{"compound": "monoclinic ordered Si0.5Ge0.125Sn0.375", "space_group": "P2, No. 3", "method": "GFN1-xTB (tight binding)", "remark": "without LO-TO splitting", "highest phonon wavenumber at q = 0 (without LO–TO splitting) [cm-1]": 452}
{"compound": "cubic HfN", "space_group": "Fm-3m, No. 225", "system": "in the TiN lattice", "method": "PBEsol", "remark": "without LO-TO splitting", "highest phonon wavenumber at q = 0 (without LO–TO splitting) [cm-1]": 715}
{"compound": "orthorhombic CoFe2Ni4Pt", "space_group": "Pmmm, No. 47", "method": "EAM (force field)", "remark": "without LO-TO splitting", "highest phonon wavenumber at q = 0 (without LO–TO splitting) [cm-1]": 302}
{"compound": "1T-NbSe2", "space_group": "P-3m1", "method": "PBE+D3(BJ)", "remark": "without LO-TO splitting", "highest phonon wavenumber at q = 0 (without LO–TO splitting) [cm-1]": 310}
{"compound": "trigonal PdPt2", "space_group": "P-3m1, No. 164", "method": "PET-OMat-S (machine-learned potential)", "remark": "without LO-TO splitting", "highest phonon wavenumber at q = 0 (without LO–TO splitting) [cm-1]": 184}
{"compound": "tetragonal Cu2PbSe4Sn", "space_group": "I-4, No. 82", "method": "PET-OMat-S+D3(BJ) (machine-learned potential)", "remark": "without LO-TO splitting", "highest phonon wavenumber at q = 0 (without LO–TO splitting) [cm-1]": 215}
{"compound": "KLaHf2O6", "space_group": "Amm2", "method": "MACE-MPA-0 (machine-learned potential)", "remark": "without LO-TO splitting", "highest phonon wavenumber at q = 0 (without LO–TO splitting) [cm-1]": 763}
{"compound": "PbFI", "system": "sheet, +0.75% biaxial strain in its plane", "method": "PBE", "remark": "without LO-TO splitting", "highest phonon wavenumber at q = 0 (without LO–TO splitting) [cm-1]": 313}
{"compound": "rhombohedral BrCdNZn", "space_group": "R3m, No. 160", "method": "PET-OMat-S+D3(BJ) (machine-learned potential)", "remark": "without LO-TO splitting", "highest phonon wavenumber at q = 0 (without LO–TO splitting) [cm-1]": 326}
{"compound": "hexagonal NZr", "space_group": "P63/mmc, No. 194", "system": "in the NbN lattice", "method": "MACE-MPA-0 (machine-learned potential)", "remark": "without LO-TO splitting", "highest phonon wavenumber at q = 0 (without LO–TO splitting) [cm-1]": 674}
{"compound": "rhombohedral CdMgSTe", "space_group": "R3m, No. 160", "system": "-1% biaxial strain parallel to (11-20)", "method": "PBE", "remark": "without LO-TO splitting", "highest phonon wavenumber at q = 0 (without LO–TO splitting) [cm-1]": 264}
{"compound": "LiNbO3-type LiO3Ta", "system": "+2.4% biaxial strain parallel to (0001)", "method": "SevenNet-l3i5+D3(BJ) (machine-learned potential)", "remark": "without LO-TO splitting", "highest phonon wavenumber at q = 0 (without LO–TO splitting) [cm-1]": 898}
{"compound": "rhombohedral Mo2Nb2O11", "space_group": "R-3m, No. 166", "method": "PBE+D3(BJ)", "remark": "without LO-TO splitting", "highest phonon wavenumber at q = 0 (without LO–TO splitting) [cm-1]": 1001}
{"compound": "tetragonal ordered CsCl0.5Br0.5", "space_group": "P4/mmm, No. 123", "method": "PBE", "remark": "without LO-TO splitting", "highest phonon wavenumber at q = 0 (without LO–TO splitting) [cm-1]": 112}
{"compound": "Sn2CO2", "system": "sheet, +1.5% biaxial strain in its plane", "method": "r²SCAN", "remark": "without LO-TO splitting", "highest phonon wavenumber at q = 0 (without LO–TO splitting) [cm-1]": 677}
{"compound": "AgBiClP", "system": "free-standing 2D crystal, +2% in-plane biaxial strain", "method": "MACE-MPA-0 (machine-learned potential)", "remark": "without LO-TO splitting", "highest phonon wavenumber at q = 0 (without LO–TO splitting) [cm-1]": 249}
{"compound": "rhombohedral Al2LaO6Y", "space_group": "R32, No. 155", "method": "PBE", "remark": "without LO-TO splitting", "highest phonon wavenumber at q = 0 (without LO–TO splitting) [cm-1]": 729}
{"compound": "tetragonal Al6NbW", "space_group": "P4/mmm, No. 123", "method": "PET-MAD-S 1.6 (machine-learned potential)", "remark": "without LO-TO splitting", "highest phonon wavenumber at q = 0 (without LO–TO splitting) [cm-1]": 375}
{"compound": "trigonal Cu2GaInO4", "space_group": "P-3m1, No. 164", "system": "+1.6% biaxial strain parallel to (10-10)", "method": "PET-OMat-S (machine-learned potential)", "remark": "without LO-TO splitting", "highest phonon wavenumber at q = 0 (without LO–TO splitting) [cm-1]": 656}
{"compound": "rhombohedral ordered AlAs0.5Sb0.5", "space_group": "R3m, No. 160", "method": "PBE", "remark": "without LO-TO splitting", "highest phonon wavenumber at q = 0 (without LO–TO splitting) [cm-1]": 349}
{"compound": "cubic Ga4N3P", "space_group": "P-43m, No. 215", "system": "at p = 15 GPa", "method": "PBE+D3(BJ)", "remark": "without LO-TO splitting", "highest phonon wavenumber at q = 0 (without LO–TO splitting) [cm-1]": 621}
{"compound": "TiPt7Si5Ge3", "space_group": "Pm", "method": "PET-OMat-S (machine-learned potential)", "remark": "without LO-TO splitting", "highest phonon wavenumber at q = 0 (without LO–TO splitting) [cm-1]": 380}
{"compound": "tetragonal Al7Pb", "space_group": "P4/mmm, No. 123", "method": "PBEsol", "remark": "without LO-TO splitting", "highest phonon wavenumber at q = 0 (without LO–TO splitting) [cm-1]": 302}
{"compound": "tetragonal Se2Zr", "space_group": "P42/nmc, No. 137", "method": "LDA", "remark": "without LO-TO splitting", "highest phonon wavenumber at q = 0 (without LO–TO splitting) [cm-1]": 235}
{"compound": "cubic AuScZn2", "space_group": "Fm-3m, No. 225", "system": "in the AuAgZn2 lattice", "method": "PET-MAD-S 1.6 (machine-learned potential)", "remark": "without LO-TO splitting", "highest phonon wavenumber at q = 0 (without LO–TO splitting) [cm-1]": 266}
{"compound": "tetragonal O5Pb3Zr", "space_group": "I4/mcm, No. 140", "method": "SevenNet-l3i5 (machine-learned potential)", "remark": "without LO-TO splitting", "highest phonon wavenumber at q = 0 (without LO–TO splitting) [cm-1]": 685}
{"compound": "GaAl6BP8", "space_group": "P-42m", "method": "PET-OMAD-S (machine-learned potential)", "remark": "without LO-TO splitting", "highest phonon wavenumber at q = 0 (without LO–TO splitting) [cm-1]": 595}
{"compound": "rutile CoF2", "system": "+0.8% biaxial strain parallel to (001)", "method": "SevenNet-l3i5 (machine-learned potential)", "remark": "without LO-TO splitting", "highest phonon wavenumber at q = 0 (without LO–TO splitting) [cm-1]": 439}
{"compound": "trigonal As3C3MoNb5", "space_group": "P3m1, No. 156", "method": "PET-MAD-S 1.6 (machine-learned potential)", "remark": "without LO-TO splitting", "highest phonon wavenumber at q = 0 (without LO–TO splitting) [cm-1]": 628}
{"compound": "GeSSe", "system": "free-standing 2D crystal, -1.5% in-plane biaxial strain", "method": "PET-OMat-S (machine-learned potential)", "remark": "without LO-TO splitting", "highest phonon wavenumber at q = 0 (without LO–TO splitting) [cm-1]": 360}
{"compound": "BaO", "space_group": "P4/nmm", "method": "LDA", "remark": "without LO-TO splitting", "highest phonon wavenumber at q = 0 (without LO–TO splitting) [cm-1]": 315, "measured": "BaO (Fm-3m): highest zone-centre phonon 146 cm⁻¹ (infrared TO mode)"}
{"compound": "trigonal CMo2NZr4", "space_group": "P-3m1, No. 164", "method": "PET-MAD-S 1.6 (machine-learned potential)", "remark": "without LO-TO splitting", "highest phonon wavenumber at q = 0 (without LO–TO splitting) [cm-1]": 553}